compound & space group & case & theory & remark & result & lab value \\
\hline
KRbAu$_2$ & Fm$\bar{3}$m & (110) surface, thickness t = 5.8 Å & DFT (PBE) & - & electron affinity (EA) 2.43 eV & - \\
Bi$_2$Sb$_4$Te$_6$Se$_3$ & - & nanosheet & r2SCAN meta-GGA & - & heat of formation -0.19 eV per atom & - \\
GaBP$_2$ & P3m1 & (11$\bar{2}$0) surface, thickness t = 7.1 Å & WC & doubtful: it includes the strain energy of another functional's geometry & surface energy 0.66 J/m2 & - \\
monoclinic Li$_2$ZrO$_3$ & C2/c & (010) surface, thickness t = 9.1 Å & DFT (PBE) & - & ionisation energy 5.45 eV & - \\
phenacite-type Ge$_3$N$_4$ & - & bismuth dopant on a germanium site ($\mathrm{Bi_{Ge}}$), 1/12 substitution & DFT-LDA & doubtful & total spin magnetic moment of the cell 0.478 μ_B; maximum atom-resolved spin moment 0.068 μ_B & - \\
NbGeSb & P4/nmm & (100) surface, thickness t = 9.2 Å & PW91 & - & electronic density of states near the Fermi level (within about 0.2 eV) 0.669 states/eV per atom & - \\
BiSbSeTe$_2$ & - & nanosheet & DFT (PBE) & - & electron effective mass m* 0.10 m_e & - \\
CdHgSSe & R3m & (11$\bar{2}$0) surface, thickness t = 4.2 Å & HSE03 & - & ionisation energy 6.02 eV & - \\
LaCu$_2$InO$_4$ & P$\bar{1}$ & mercury dopant on an indium site ($\mathrm{Hg_{In}}$), 1/4 substitution & PW91 & - & total spin magnetic moment of the cell 0.995 μ_B; maximum atom-resolved spin moment 0.150 μ_B & - \\
TiCr$_3$Fe$_4$S$_8$ & P$\bar{3}$m1 & - & DFT (PBE) & not the ground state; doubtful & heat of formation -0.51 eV per atom & - \\
Sb$_2$STe$_2$ & P1 & germanium dopant on an antimony site ($\mathrm{Ge_{Sb}}$) (site 4 of 6), 1/12 substitution & PBE+D3(BJ) & - & calculated E$_{gap}$ (HOMO-LUMO) 0.000 eV & - \\
In$_4$P$_3$As & Pm & nitrogen dopant on a phosphorus site ($\mathrm{N_{P}}$) (site 3 of 3), 1/12 substitution & PET-OMat-S (machine-learned potential) & - & substitution energy E$_{sub}$ 1.22 eV & - \\
Mg2HgZnO4 & Amm2 & neutral Zn vacancy, 32-atom cell, from the pure elements & MACE-MPA-0 (machine-learned potential) & doubtful & formation energy 4.02 eV & - \\
wurtzite InP & P6$_3$mc & - & HSE06@PBE & - & calculated band-gap energy 1.15 eV & InP (P63mc): band gap = 1.42 eV (nanostructure, 300 K, photoluminescence) \\
Mg6SbAs3 & Cm & - & HSE06 hybrid DFT & - & calculated largest energy gap near the Fermi level 1.352 eV; calculated E$_{gap}$ (HOMO-LUMO) 1.352 eV & - \\
Pb$_2$SnSTe$_2$ & Cm & - & HSE06 hybrid DFT & - & calculated band-gap energy 0.77 eV & - \\
VNbN$_2$ & P3m1 & (11$\bar{2}$0) surface, thickness t = 6.2 Å & DFT (PBEsol) & - & WF 4.24 eV & - \\
TiWGe$_2$Si$_2$ & C2 & (100) surface, thickness t = 6.2 Å & r2SCAN meta-GGA & doubtful: it includes the strain energy of another functional's geometry & surface energy 1.69 J/m2 & - \\
Ga2SeS & R3m & sheet, 3 layers & PBE0@PBE & - & calculated minimum direct energy gap 2.786 eV & - \\
PbZrBr$_6$ & P312 & nanosheet, layer number N = 1 & DFT-LDA & - & ionisation energy 7.16 eV & - \\
CrSiTe$_3$ & R$\bar{3}$ & - & PBE+D3(BJ) & - & maximum atom-resolved spin moment 2.817 μ_B & ordered moment = 2.8 μB (rhombohedral van der Waals layered, single crystal, for Cr, 2 K, isothermal magnetization) \\
W$_3$MoSi$_8$ & Cmmm & (010) surface, thickness t = 7.9 Å & r2SCAN meta-GGA & doubtful & electronic density of states near the Fermi level (within about 0.2 eV) 0.403 states/eV per atom & - \\
Fe3Co4 & I4mm & - & MACE-MPA-0 (machine-learned potential) & - & incompressibility 201 GPa & - \\
Bi$_4$Te$_3$Se$_3$ & - & nanosheet & DFT (PBE) & - & ionisation energy 5.63 eV & - \\
SnGe2N4 & P21/m & - & DFT (PBEsol) & - & calculated band-gap energy 1.16 eV & - \\
Al$_3$AsSb$_2$ & P3m1 & tellurium dopant on an arsenic site ($\mathrm{Te_{As}}$) (site 1 of 2), x_Te = 12.5% & DFT-LDA & - & calculated E$_{gap}$ (HOMO-LUMO) 0.000 eV & - \\
MoReS$_2$Te$_2$ & Imm2 & - & DFT-LDA & - & electronic density of states near the Fermi level (within about 0.4 eV) 0.428 states/eV per atom & - \\
MnAs & Pnma & (001) surface, 11.9 Å film & DFT (PBEsol) & - & electronic density of states near the Fermi level (within about 0.2 eV) 0.664 states/eV per atom; spin polarisation of the electronic states near the Fermi level -29.38 %; maximum atom-resolved spin moment 2.689 μ_B & - \\
SrN$_2$ & I4/mmm & (001) surface, thickness t = 12.6 Å & DFT-LDA & - & WF 3.12 eV & - \\
MgScGaO$_4$ & R3m & titanium dopant on a gallium site ($\mathrm{Ti_{Ga}}$), 1/4 substitution & DFT-LDA & doubtful: the moment doesn't fit the electron count, so bands are partly filled on this k-mesh & total spin magnetic moment of the cell 0.874 μ_B; maximum atom-resolved spin moment 0.573 μ_B & - \\
face-centered cubic Pd & - & neutral oxygen interstitial ($\mathrm{O_{i}}$), 27 atoms per supercell, pure elements as reference & AM05 & doubtful: it includes the strain energy of another functional's geometry & formation energy 1.34 eV & - \\
PbTiCl$_6$ & R3 & nanosheet, 2 monolayers & DFT (PBEsol) & doubtful: the cells may differ in a second way, such as a distortion that only some of them made, so their differences needn't come from the stated change & ionisation energy 7.67 eV & - \\